Simulation summary

scheelite-type BaO4W in I41/a, ε_biax = -1% in the (100) plane | HSE | average volume per atom: 16.8 Å³ per atom
Ag2F5In in Cmcm | SevenNet-0 (machine-learned potential) | average volume per atom: 18.6 Å³ per atom
CS2 in P42/mnm | optB88-vdW | average volume per atom: 26.0 Å³ per atom
Fe7Ir3Ni3Pd in P4mm | r²SCAN (remark: doubtful) | average volume per atom: 12.6 Å³ per atom
Au2MnRh5 in I4/mmm | r²SCAN (remark: not the ground state) | average volume per atom: 14.6 Å³ per atom
FeNb8 in Fmmm | GFN1-xTB (tight binding) | average volume per atom: 17.8 Å³ per atom
ordered Bi2S0.5Se2.5 in C2/m | PET-OMat-S (machine-learned potential) | average volume per atom: 31.6 Å³ per atom
C6Cl2N4S2 in P21/c, at 6 GPa | HSE06+D3 | average volume per atom: 12.7 Å³ per atom [experiment: C6Cl2N4S2 (P21/c) at ambient pressure: volume = 15.53 Å³/atom (293 K, diffraction)]
Ni3PdPtZr in Cm, Cm configuration, 33% heteroatomic pairs | GGA-PBEsol | average volume per atom: 13.4 Å³ per atom
AuLaPdSn2 in P4/nmm, under uniaxial strain of -0.75% in the [110] direction | r²SCAN | average volume per atom: 23.4 Å³ per atom
Cr3P4 in Immm | GGA-PBEsol | average volume per atom: 11.9 Å³ per atom
Ag2CaLi2P2 in R-3m | r²SCAN | average volume per atom: 17.5 Å³ per atom
OSn in Pnma | r2SCAN+rVV10 | average volume per atom: 19.1 Å³ per atom [experiment: OSn (P4/nmm): volume = 17.48 Å³/atom (diffraction)]
SrCaTi4O10 in P1, -3% biaxial strain in the (100) plane | rigid-ion Morse (force field) | average volume per atom: 12.6 Å³ per atom
MgS4Ta2 in Imm2, P = 4 GPa | r²SCAN | average volume per atom: 17.6 Å³ per atom
O12Sc6W in R-3, P = 3 GPa | PET-OMat-S+D3(BJ) (machine-learned potential) | average volume per atom: 11.3 Å³ per atom [experiment: O12Sc6W (R-3) at ambient pressure: volume = 11.64 Å³/atom (diffraction)]
Cu6NbY2 in P6/mmm | PET-OMat-S (machine-learned potential) | average volume per atom: 16.4 Å³ per atom
FeZr2Ga2 in P4/mbm | GGA-PBEsol | average volume per atom: 17.0 Å³ per atom
LaZnSn2 in P21/m | GGA-PBEsol | average volume per atom: 25.3 Å³ per atom
Cu11Rh in C2/m | optPBE-vdW | average volume per atom: 12.4 Å³ per atom
β-Cr2N, under uniaxial strain of -2.4% in the [0001] direction | CHGNet 0.3.0 (machine-learned potential) | average volume per atom: 9.6 Å³ per atom [experiment: unstrained Cr2N (P-31m): volume = 9.97 Å³/atom (diffraction)]
Co4AgAl5 in P4/mmm | HSE03 (remark: doubtful) | average volume per atom: 12.6 Å³ per atom
Al2C3Zr2 in C2/m | OFR2 | average volume per atom: 12.9 Å³ per atom
C18Br2F10N2S2 in P21/c | r2SCAN+D3(BJ) | average volume per atom: 14.0 Å³ per atom [experiment: volume = 14.10 Å³/atom (110 K, diffraction)]